At the rev-vdW-DF2 level, MoTlS₂ in P6₃/mmc shows a volume of 20.5 Å^3/atom. According to r2SCAN meta-GGA, ZnLu₃As₃Te in I4̄3m has a volume of 23.9 Å^3/atom. According to r2SCAN+rVV10, SnNa₂GeBr₆ in R3 has a volume of 32.0 Å^3/atom. At the r2SCAN+rVV10 level, rhombohedral As₂Te₃ shows a volume of 28.3 Å^3/atom. Experimentally, As2Te3 (C2/m) has a volume of 28.45 Å³/atom (diffraction). At the optB86b-vdW level, SnPb₂As₂ in R3̄m shows a volume of 27.8 Å^3/atom. At the revTPSS level, Ca5YPbCBiO in Pmmm shows a volume of 23.6 Å^3/atom. According to r2SCAN+rVV10, AcLa₇O₈Te₂Se₂ in Amm2 has a volume of 21.6 Å^3/atom. At the r2SCAN+rVV10 level, elpasolite BiNaCs₂Cl₆ shows a volume of 31.2 Å^3/atom. In the lab, BiNaCs2Cl6 (Fm-3m) shows a volume of 31.87 Å³/atom (298 K, diffraction). According to r2SCAN meta-GGA, CaYIr3Ga in R3m has a volume of 17.8 Å^3/atom. At the r2SCAN+U level, infinite-layer SrFeO2 in P4/mmm shows a volume of 13.9 Å^3/atom. In the lab, it shows a volume of 13.84 Å³/atom (diffraction). According to r2SCAN+rVV10, BeCP₂ in I4̄2d has a volume of 12.1 Å^3/atom. According to r2SCAN meta-GGA, Al₂GaSc in P4/mmm has a volume of 16.8 Å^3/atom. According to r2SCAN meta-GGA, Rh₂Mg₂B in Cmmm has a volume of 14.2 Å^3/atom. At the r2SCAN meta-GGA level, Zr2Mo3Al in P63/mmc shows a volume of 17.9 Å^3/atom. At the r2SCAN meta-GGA level, LiSc2VB4N2 in R-3m shows a volume of 9.8 Å^3/atom. According to HSE06 hybrid DFT, Al₂BeSiN₄ in I4̄ has a volume of 9.3 Å^3/atom.